crystal & symmetry & system & experiment & method & remark & result \\
\hline
chalcopyrite AISe & I-42d, no. 122 & under biaxial strain of +1% in the (110) plane & unstrained AgInSe2 (chalcopyrite, I-42d): band gap 1.24 eV & HSE06 & - & theoretical direct band gap 0.950 eV; E(ε) − E(0) 1.312 meV/atom; avg. in-plane stress (+ = tension) 0.741 GPa \\
La2Zn2AsSbO2 & P4mm & +0.8% biaxial strain in the (001) plane & - & r2SCAN & - & lowest optical phonon frequency at Γ (imaginary shown as negative) 54.61 cm⁻¹ \\
K1 La2 Nb1 O6 & C2/m, no. 12 & under biaxial strain of +2% in the (001) plane & - & PBEsol & - & theoretical E_gap 3.78 eV \\
K2SO4 (sulfate of potash) & I4/mmm, no. 139 & - & K2SO4 (Pnma): formation enthalpy -1438 kJ/mol & TM & - & E_form -1.11 eV/atom \\
P2 Ru2 Y1 & I4/mmm, no. 139 & - & - & r2SCAN & - & volume per atom 15.6 Å³ per atom \\
Ca2 Ga1 La1 N1 & P4/mmm, no. 123 & - & - & LDA & - & theoretical E_gap 0.00 eV \\
Ge1 S6 Si2 & Fdd2, no. 43 & - & - & rSCAN & doubtful: it includes the strain energy of another functional's geometry & energy relative to the composition-weighted average of GeS2 and SiS2 in their Fdd2 forms -3.881 meV/atom \\
Hf2 Sc9 Zr1 & Immm, no. 71 & - & - & rev-vdW-DF2 & - & density of states N(E) averaged over approximately EF ± 0.4 eV 1.577 states/eV per atom \\
Mg1 Rh3 Ti2 & P4/mmm, no. 123 & - & - & r2SCAN & - & E_form -0.83 eV/atom \\
Ni5 Ta1 & Cmmm, no. 65 & - & - & r2SCAN & - & volume per atom 11.5 Å³ per atom \\
F6 Rh1 Sr1 & R-3, no. 148 & - & - & PBEsol & - & lowest optical phonon frequency at Γ (imaginary shown as negative) 73.91 cm⁻¹ \\
Cd2 Cu1 O4 Zn1 & P-42m, no. 111 & - & - & PBEsol & - & E_form -0.91 eV/atom \\
Ge1 O8 Sc4 & C2/m, no. 12 & - & - & LDA & doubtful: it includes the strain energy of another functional's geometry & E_form -3.45 eV/atom \\
Ba2 H5 Ir1 & I4mm, no. 107 & - & - & PBEsol & - & arithmetic mean of the Voigt and Reuss shear moduli 18.42 GPa; polycrystalline Young's modulus (Hill) 47.75 GPa; elastic stiffness coefficient c11 58.39 GPa; elastic stiffness coefficient c12 31.17 GPa; elastic stiffness coefficient c13 24.99 GPa \\
Cs2 Mg1 Pb1 Se4 & I-42m, no. 121 & - & - & MS-B86bl & - & volume per atom 36.9 Å³ per atom \\
Al3 Fe1 Y1 Zr1 & R3m, no. 160 & - & - & r2SCAN & - & E_form -0.44 eV/atom \\